DFT results

At the r²SCAN level, CaB₆ (Pm3̄m, No. 221) (keeping the LaB₆ lattice) shows a G_VRH of 90.46 GPa, a Hill-averaged Young's modulus of 225.6 GPa, a single-crystal elastic constant C11 of 438.4 GPa, a single-crystal elastic constant C12 of 3.61 GPa, a single-crystal elastic constant C44 of 45.55 GPa and a Poisson's ratio νH in the Hill approximation of 0.247. As measured, unstrained CaB6 (Pm-3m) has a Young's modulus of 451.11 GPa (293 K).
According to PBEsol, Ag₃In₃Bi₂ (Pm, No. 6) (1.5 GPa) has an average volume per atom of 23.1 Å³/atom.
At the HSEsol level, HfZrTi2O8 (P-4m2) (-2.4% biaxial strain in the (110) plane) shows a calculated E_gap of 3.58 eV.
According to HSE06, InAl2GaO6 (R3) (+3% biaxial strain in the (0001) plane, other dimensions held) has a calculated E_gap of 4.00 eV.
At the MACE-MPA-0 (machine-learned potential) level, InAgO (P4/mmm, No. 123) shows a bulk modulus K of 83 GPa.
According to LDA, Ga₄Al₂SbPAs₄ (C2, No. 5) (-1% equibiaxial strain in (001)) has a calculated E_gap of 0.50 eV.
At the PET-OMAD-S (machine-learned potential) level, ordered Al₀.₂₅Ga₀.₇₅P (P4̄3m, No. 215) (+1.5% equibiaxial strain in (001)) shows a wavenumber of the lowest-lying optical phonon at the Brillouin zone centre (negative if imaginary) of 92.50 cm^-1.
At the PBE level, SnSiGeO₆ (P1, No. 1) ((001) in-plane biaxial strain of -4.5%, no out-of-plane cell relaxation) shows an energy relative to the unstrained structure of 13.64 meV per atom and a ⟨σ∥⟩ (tension positive) of -3.486 GPa.
At the LCBOP (force field) level, a two-dimensional (2D) nanosheet of C (strained +1% along both in-plane axes) shows an energy relative to the unstrained structure of 6.353 meV per atom and an avg. in-plane σ2D (tension > 0) of 3.772 N/m.
According to PBEsol, ordered AlP₀.₅As₀.₅ (P3m1, No. 156) (-1.5% equibiaxial strain in (112̄0)) has an effective mass of electrons of 0.34 mₑ.
According to r²SCAN, Si4GeSn3 (Cm) has a heat of formation of 0.16 eV atom⁻¹.
According to PBE, rock-salt BaSe (Fm-3m) has an average volume per atom of 36.8 Å³/atom. Measurements on it find a volume of 35.94 Å³/atom (diffraction).